Within HSE06, BaLuCuTeS2 (Cmcm) is found to have a volume of 26.8 A^3/atom.

Au₂In₃Sb (Cmmm, no. 65) was studied in r²SCAN, where its volume equals 24.4 A^3/atom.

CeRu2Si2 (I4/mmm) was studied in r²SCAN, where its volume equals 17.1 A^3/atom. Experiment gives it a volume of 17.15 Å³/atom (diffraction).

Ba₃HgGa₂Al₃ (P6̄2m, no. 189) was studied in r²SCAN, where its volume equals 30.6 A^3/atom.